First-principles data

## ScAl3O6 (P-3m1), neutral Sc vacancy, 40-atom cell
SCAN results
calculated widest gap near the Fermi level: 4.448 eV
calculated gap between filled and empty levels: 0.000 eV

## Ge2SiN4 (P21/m), (0 1 0) face, 6.1 Å thick film
PBE results
electron affinity: 4.8 eV

## ilmenite-type MgGeO3 (R-3), (11-20) face, 9.9 Å thick film
HSE06@PBE results
calculated band gap: 4.4 eV
experimental value: bulk MgGeO3 (Pbca): optical gap = 5.68 eV (polycrystal, 295 K, diffuse reflectance)

## SnSi4C3Ge2 (P3m1), (11-20) face, 6.9 Å thick film
PBE+D3(BJ) results
work function: 4.4 eV

## Fe2PtNi (Pmmm)
EAM (force field) results
volume: 12 Å³/atom

## BiSbSeTe2 (P2/m), freestanding sheet, 2-layer slab
PBE+D3(BJ) results
cleavage energy: 0.4 J/m2

## In3Al2P5 (Imm2)
GFN1-xTB (tight binding) results
volume: 24 Å³/atom

## In2Ga4P2SbAs3 (P1)
LDA results
energy of formation: -0.3 eV/atom

## willemite-II Si3N4 (I-43d), C substituting for N, 1 in 16
HSE06@PBE results
calculated widest gap near the Fermi level: 2.401 eV
calculated gap between filled and empty levels: 2.258 eV
net spin moment of the cell: 1 μB
largest spin moment on one atom: 0.221 μB
experimental value: undoped Si3N4 (amorphous): band gap = 5.0 eV (298 K)

## TiW6 (C2/m), (110) surface, 13.0 Å film
LDA results
density of states within about 0.2 eV of the Fermi level: 0.722 states/eV per atom

## LiMgAs (P4/nmm), (1 0 0) face, 7.9 Å thick film
PBEsol results
mean distance to the nearest neighbour: 2.521 Å
distance between the film's outermost nuclei: 6.315 Å
shortest distance between two atoms: 2.447 Å

## TiTaGe2Si2 (C2), (100) surface, 8.5 Å film
r2SCAN results
work function: 4.3 eV

## CuPt-ordered In2AsSb, (11-20) face, 9.1 Å thick film
revPBE results
remark: doubtful: it includes the strain energy of another functional's geometry
surface energy: 0.3 J/m2

## Ga2AlAs3 (P3m1)
PBEsol results
lattice constant a: 4.024 Å
lattice constant c: 19.69 Å

## CoPtNi (I4mm)
EAM (force field) results
remark: without LO-TO splitting
top optical phonon: 273 cm-1

## CoNi3B2 (Fmm2), Cu substituting for Ni (next to 4 B, 3 Co and 8 Ni), 8.33% Cu
PBEsol results
density of states within about 0.4 eV of the Fermi level: 0.764 states/eV per atom
spin polarisation near the Fermi level: -5.07 %
largest spin moment on one atom: 0.368 μB